According to r2SCAN, the Ti₂ZnO (001) surface in Cmcm (4.1 Å thick film) has an electron work function of 3.53 eV.
According to PBEsol+U, PbFCl-type NdSF has a net magnetic moment μ of 1.00 μB per atom.
At the LDA level, a (112̄0) surface slab of RbScS₂ (approximately 10 Å thick) shows a valence band maximum below the vacuum level of 4.42 eV.
According to r2SCAN, a (010) surface slab of IrGa₂O₆ (with a thickness of about 10 Å, orientation given in the ordered crystal's own axes) has a calculated band gap Eg of 0.00 eV.
According to r2SCAN, a (010) surface slab of La₆AgIn₅ (around 8 Å thick, {110} surface in the parent cubic setting, substitutional Ga on the outermost In sites) has an average DOS within approximately ±0.2 eV of the Fermi level of 0.934 states/eV per atom.
At the r2SCAN level, the (10-10) surface of MnFeAs in P-62m (10.7 Å film) shows a mean nearest-neighbour (NN) spacing of 2.422 Å, a distance between the top and bottom atomic planes of the slab of 9.655 Å and a shortest nearest-neighbor distance of 2.331 Å.
At the r2SCAN-L level, Ge substituting for Al (next to 6 Al and 8 Ru) in Ru3AuAl4 in Pmmm (1 in 16) shows an average DOS within approximately ±0.4 eV of the Fermi level of 0.211 states/eV per atom.
According to PBEsol, the Sn₂MnTe₄ (100) surface in C2/m (6.8 Å thick film) has a net magnetic moment μ of 0.50 μB per atom.
According to r2SCAN-L, Re substituting for Pt in PtTe2 in P-3m1 (1 in 9) (remark: doubtful: it includes the strain energy of another functional's geometry) has a substitutional energy of 1.86 eV.
At the r2SCAN+D3(BJ) level, an atomically thin sheet of ordered W₀.₅Mo₀.₅S₂ in Cm (2 monolayers) (remark: doubtful) shows a valence band maximum below the vacuum level of 5.58 eV.
According to LDA, a neutral Ga vacancy in Ca2InGaN2 in P4mm (24-atom cell, from the pure elements) (remark: doubtful: it includes the strain energy of another functional's geometry) has an energy of formation of 2.87 eV.
According to r2SCAN, Sn₂BiSbSe₂S₃ in Cm has a formation enthalpy of -0.34 eV/atom.
According to r2SCAN, a neutral gallium vacancy defect (next to 3 As and 1 P) in ordered In₀.₂₅Ga₀.₇₅P₀.₅As₀.₅ in P3m1 (supercell size: 32 atoms) (remark: doubtful: the moment doesn't fit the electron count, so bands are partly filled on this k-mesh) has a net μ_spin per cell of 1.108 Bohr magnetons and a maximum local spin moment of 0.284 Bohr magnetons.
At the LDA level, Ge₅Si₇ in Pmm2 shows a formation enthalpy of 0.02 eV/atom.
At the SevenNet-0 (machine-learned potential) level, a neutral tungsten vacancy defect (site 4 of 4) in ordered W₀.₈₇₅Mo₀.₁₂₅N in P2 (32-atom cell, μi = μi(pure element)) shows an energy of formation of -0.33 eV.
At the PBEsol level, the Ca₃Mg₂In₂ (100) surface in Immm (9.3 Å thick film) shows an average DOS within approximately ±0.2 eV of the Fermi level of 0.700 states/eV per atom.
According to HSE06, a (101̄0) surface slab of Y₃Pt₂AuZn₃ (t ≈ 13 Å, outermost Y atoms replaced with La) has an average DOS within approximately ±0.2 eV of the Fermi level of 0.571 states/eV per atom.
According to PET-MAD-S 1.6 (machine-learned potential), La₂Ir₃Hg in R3̄m has a bulk modulus K of 137 GPa.
According to BLYP, Ru substituting for Sr (17-fold site) in β-Sr2SiO4 in P21/c (1 in 8) (remark: doubtful: it includes the strain energy of another functional's geometry) has a substitutional energy of 8.55 eV.
At the SOGGA level, cobalt at the copper position in rhombohedral β-CuCNS (25% Co doping) shows a calculated energy gap between occupied and unoccupied states of 0.254 eV.
According to PBEsol, aluminum at the zinc position in BaZnSn in P6₃/mmc (1-in-8 replacement) has an average DOS within approximately ±0.4 eV of the Fermi level of 0.434 states/eV per atom.
According to PBEsol, the Ti₂NbPd (110) surface in P4/mmm (9.0 Å thick film) has an electron work function of 4.22 eV.
At the SCAN+rVV10 level, a neutral magnesium vacancy defect in a sheet of MgSn₃O₄ (supercell size: 32 atoms) (remark: doubtful) shows a valence band maximum below the vacuum level of 5.42 eV.
According to LDA, the ordered PbSe₀.₅Te₀.₅ (100) surface in P4/nmm (8.9 Å thick film) has a calculated band gap Eg of 0.81 eV. When bulk PbSe0.5Te0.5 (alloy, Fm-3m) is measured, the band gap is 0.3 eV (300 K, optical gap).